Benchmark for Cs2WI6 (Fm-3m)

Lattice constant a
- calculated, PBEsol: 11.24 Å
- experiment: 11.424 Å (single crystal, 296 K, single-crystal X-ray diffraction)